First-principles data

According to DFT-r2SCAN, BeAl2SiN4(210) surface [Pmn2_1, no. 31] has a specific surface energy of 2.3 J/m². At the DFT-r2SCAN level, BiSc3(BO3)4 [R3, no. 146] shows a calculated Eg^dir of 4.52 eV. At the DFT-r2SCAN level, DyTiFe5Co6 [Imm2, no. 44] shows an E_f of -0.1 eV atom⁻¹. According to DFT-r2SCAN, Y4Fe2InGe4 [C2/m, no. 12] has a maximum local moment m_max of 2.81 Bohr magnetons, a volume magnetization μ0M of 0.26 T, a magnitude of the spin polarization at the Fermi level of 26 % and a ferromagnetic stabilization energy relative to the lowest competing magnetic order of 14 meV per magnetic atom. At the perturbation theory (r²SCAN) level, ilmenite-type ZnTiO3 shows a clamped-ion permittivity ε∞ used for AMSET transport calculations of 5.3. According to DFT-r2SCAN, rutile VO2 [P4_2/mnm, no. 136] has a maximum local moment m_max of 0.89 Bohr magnetons, a volume magnetization μ0M of 0.40 T, a magnitude of the spin polarization at the Fermi level of 100 % and a ferromagnetic stabilization energy relative to the lowest competing magnetic order of 20 meV per magnetic atom. At the DFT-HSE06 level, KNd(SO4)2 [P-1, no. 2] (remark: 4f levels left out) shows a calculated band gap of 7.6 eV. According to r²SCAN+rVV10, α-BiTaO4 has a highest AO figure of merit for longitudinal acoustic waves of 10.09 10⁻¹⁵ s³/kg, a max. Brillouin FOM (n⁷p²/ρv) of 444.6 10⁻⁹ m² s/kg, a pressure derivative of the average refractive index (dn/dP) of 6.28 10⁻³ per GPa and a maximum stress-optic coefficient of 10.7 per TPa. At the r²SCAN+U level, SrCoRuO5 [P2_1/c, no. 14] shows an E_f of -1.8 eV atom⁻¹. At the r²SCAN, quasi-harmonic to first order level, Pd2B [Pnnm, no. 58] shows a direction-averaged linear expansion coefficient αL(300 K) computed with the r2SCAN functional of 9.38 ppm/K, an average linear thermal expansion coefficient from 300 to 1000 K calculated with r2SCAN of 10.5 ppm/K, a Grüneisen γ (300 K, r²SCAN) of 1.81 and an isochoric temperature derivative of pressure at room temperature from r2SCAN of 5.03 MPa/K. At the DFT-HSE06 level, tetragonal double perovskite Sr2GaSbO6 shows a calculated band gap of 3.2 eV. In the lab, it shows a band gap of 3.83 eV (B-site ordered tetragonal double perovskite, powder, 300 K, diffuse reflectance). At the DFT-HSE06 level, Y2SiCl2 [R-3m, no. 166] shows a calculated band gap of 0.4 eV. According to DFT-r2SCAN, Ta4N5 [I4/m, no. 87] has a magnetic moment of 0.0 μ_B/atom. According to DFT-r2SCAN, Fe7Ni [Im-3m, no. 229] has a volume of 12 A^3/atom. According to vdW-DF-cx, TbAl2Si2 [P-3m1, no. 164] (remark: 4f moments left out) has a magnetic moment of 0.0 μ_B/atom. According to r²SCAN+rVV10, from the optical spectrum, Hf3C2O [C2/m] has a plasma frequency of the conduction electrons of 4.69 eV. At the Boltzmann equation in the hybrid HSE06 level, chalcopyrite ZnSiAs2 [I-42d] shows an off-diagonal share of the lattice thermal conductivity at room temperature in an HSE06 BTE calculation of 0.76 %, a max-to-min anisotropy ratio of the phonon thermal conductivity at room temperature from HSE06 BTE calculations of 1.03, a κL along the lowest-κ direction at room temperature (HSE06, BTE) of 20.70 W/m-K, a HSE06-BTE average phonon linewidth normalized by frequency at room temperature of 0.48 % and an average lattice thermal conductivity at room temperature (HSE06) of 21.06 W/m-K. Experiment gives it a thermal conductivity of 0.14 W/(cm K) (300 K). According to DFT-r2SCAN, MoPt [P4/mmm, no. 123] has an incompressibility of 285 GPa. According to DFT-HSE06, NaInTe2 [I4/mcm, no. 140] has an E_f of -0.7 eV atom⁻¹. According to DFT-r2SCAN, the (311) surface of Ti6Ga2O [Fm-3m] has a specific surface energy of 2.2 J/m². At the r²SCAN+rVV10 level, Ti2NbBi [P4_2/mmc, no. 131] shows an average interband ε2 from 800 to 2500 nm of 42.9, an average C_abs/V of a small sphere in water (λ = 700–1350 nm) of 4.6 μm² per μm³ and an average C_abs/V of a small sphere in water (λ = 400–700 nm) of 13.5 μm² per μm³. According to r²SCAN+rVV10, the (132) surface of ScPt2Si [Cmcm] has a specific surface energy of 2.1 J/m². According to DFT-r2SCAN, orthorhombic Mo2C(110) surface has a specific surface energy of 3.0 J/m². According to DFT-r2SCAN, Na2ZnS2 [Ibam, no. 72] has a D_calc of 2.80 g cm⁻³, an E_compound − E_competing phases of 10 meV per atom and an E_coh per atom of 3.08 eV atom⁻¹. At the DFT-r2SCAN level, Sr3Ga4(001) surface [Immm, no. 71] shows a specific surface energy of 0.4 J/m². At the DFT-r2SCAN level, CaAg6Al6 [Immm] shows an incompressibility of 90 GPa. According to DFT-r2SCAN, Ag2BeSnS4 [I-42m, no. 121] has a D_calc of 4.63 g cm⁻³, an E_compound − E_competing phases of 36 meV per atom and an E_coh per atom of 3.59 eV atom⁻¹. According to DFT-HSE06, tetradymite-type Sb2Te2Se [R-3m, no. 166] has a calculated Eg^dir of 0.21 eV. In the lab, it shows a band gap of 0.34 eV (296 K, optical transmission). According to DFT-r2SCAN, SrZn2O3 [Immm, no. 71] has a volume of 12 A^3/atom. At the r²SCAN+U level, perovskite TbVO3 [Pnma, no. 62] (remark: 4f moments left out) shows a magnetic moment of 0.0 μ_B/atom. At the r²SCAN+rVV10 level, Ti3InN [Pm-3m, no. 221] shows a shear modulus G of 66 GPa and an E of 174 GPa. According to DFT-HSE06, Ba3Zn2P4 [C2/m, no. 12] has a calculated band gap of 0.2 eV.